DFT results

Task: estimate the HSE result for Ba2LaFe3O9 in P-3m1.
Answer: calculated least direct gap 0.67 eV

Q: What does HSE give for triclinic C16H18O6 in P-1, No. 2?
A: The calculated least direct gap is 3.27 eV and the calculated band gap with spin-orbit coupling is 3.07 eV.

Task: estimate the HSE result for rhombohedral Mg2CdBr6·12H2O in R-3, No. 148.
Answer: calculated least direct gap 4.91 eV and calculated band gap with spin-orbit coupling 4.80 eV

Task: estimate the r²SCAN result for monoclinic O8 Pd1 Rb1 S2 in C2/m, No. 12.
Answer: calculated least direct gap 0.86 eV

Experimentally, CuTaN2 (R-3m) has a band gap of 1.5 eV (delafossite, powder, diffuse reflectance).
Q: What does HSE give for delafossite copper tantalum nitride?
A: The calculated least direct gap is 1.75 eV, the calculated band gap with spin-orbit coupling is 1.45 eV and the calculated least direct gap with spin-orbit coupling is 1.74 eV.

Task: estimate the r²SCAN result for triclinic Cu5 Li2 O14 Si4 in P-1, No. 2.
Answer: calculated least direct gap 1.65 eV

Task: estimate the HSE result for triclinic Mg2 Mn1 Nb1 O6 in P1, No. 1.
Answer: calculated least direct gap 2.89 eV

Q: What does r²SCAN give for trigonal F6 Ga1 In1 Sr1 in P312, No. 149?
A: The calculated least direct gap is 4.24 eV.

Task: estimate the r2SCAN+U result for monoclinic Co1 Li4 O6 Pb1 in C2, No. 5.
Answer: calculated least direct gap 2.01 eV and calculated band gap with spin-orbit coupling 1.84 eV

Task: estimate the HSE result for monoclinic Cr2 F7 Rb1 in P2/m, No. 10.
Answer: calculated least direct gap 5.17 eV

Q: What does HSE give for FrCm(SO4)2 in P-3?
A: The calculated least direct gap is 6.87 eV and the calculated band gap with spin-orbit coupling is 6.23 eV.

Q: What does r2SCAN+U give for Mg2WMoO6 in P1?
A: The calculated least direct gap is 1.73 eV and the calculated band gap with spin-orbit coupling is 1.60 eV.

Q: What does r²SCAN give for cubic Cs2 H6 In1 K1 in Fm-3m, No. 225?
A: The calculated least direct gap is 2.87 eV.

Q: What does HSE give for monoclinic Ba4 Ce1 O12 Pd3 in C2/m, No. 12?
A: The calculated least direct gap is 3.49 eV and the calculated band gap with spin-orbit coupling is 3.39 eV.

Task: estimate the r²SCAN result for MgRu2O6 in P-31m.
Answer: calculated least direct gap 0.81 eV

Q: What does HSE give for orthorhombic H2 Pa1 Te1 in Pmmn, No. 59?
A: The calculated least direct gap is 0.51 eV.